1. cubic Cr₃NRh (Pm-3m, No. 221), no spin: r²SCAN volume 10.8 Å³/atom
2. Ti3VO (Pm-3m), no spin: r²SCAN volume 13.7 Å³/atom
3. orthorhombic Cu₃Th (Cmcm, No. 63): r²SCAN volume 16.9 Å³/atom
4. WFe3Al2 (Cmmm): r²SCAN volume 12.1 Å³/atom
5. anti-Ruddlesden–Popper Bi₂Ca₄O: r²SCAN volume 26.4 Å³/atom
6. monoclinic Ga₂LaLi₃ (C2/m, No. 12): r2SCAN+rVV10 volume 19.6 Å³/atom
7. tetragonal RuSn₂ (I4/mcm, No. 140): r²SCAN volume 19.6 Å³/atom [expt.: volume 19.37 Å³/atom (diffraction)]
8. rhombohedral BLaN₂ (R-3c, No. 167): r²SCAN volume 13.0 Å³/atom [expt.: BLaN2 (P-1): volume 12.64 Å³/atom (diffraction)]
9. monoclinic CCa (C2/m, No. 12): rev-vdW-DF2 volume 21.8 Å³/atom
10. cubic SeZn (Fm-3m, No. 225): r²SCAN volume 18.8 Å³/atom [expt.: SeZn (F-43m): volume 22.76 Å³/atom (diffraction)]
11. tetragonal CsCu₄Se₃ (P4/mmm, No. 123): r²SCAN volume 21.1 Å³/atom
12. tetragonal BiCu₂O₄ (I4₁/a, No. 88): r2SCAN+rVV10 volume 11.4 Å³/atom
13. tetragonal GaMg₇Pr₂₄ (P4/mmm, No. 123), no spin: r²SCAN volume 32.1 Å³/atom
14. cubic ordered In₀.₇₅Al₀.₂₅P (P-43m, No. 215): r²SCAN volume 24.3 Å³/atom
15. triclinic PS₄Sb (P-1, No. 2): r2SCAN+rVV10 volume 25.6 Å³/atom [expt.: volume 25.58 Å³/atom (293 K, diffraction)]
16. orthorhombic AuTeY₂ (Cmcm, No. 63): r²SCAN volume 26.8 Å³/atom
17. Heusler InNi₂Zr (Fm-3m, No. 225): r2SCAN+rVV10 volume 15.2 Å³/atom
18. trigonal Mg₄O₉Sb₂ (P-3c1, No. 165): r2SCAN+rVV10 volume 10.7 Å³/atom
19. UAl4 (Imma): r²SCAN volume 19.0 Å³/atom
20. LaMg4Ir (P-62m): r²SCAN volume 22.9 Å³/atom
21. ZrTaN (P4/nmm): r2SCAN+rVV10 volume 14.4 Å³/atom
22. monoclinic NaNi₂O₄ (P2/m, No. 10): r²SCAN volume 10.8 Å³/atom
23. monoclinic As₃Sr₂Zn₂ (C2/m, No. 12): r2SCAN+rVV10 volume 23.6 Å³/atom [expt.: volume 23.86 Å³/atom (173 K, diffraction)]
24. cubic OS₃Zn₄ (P-43m, No. 215): r2SCAN+rVV10 volume 17.2 Å³/atom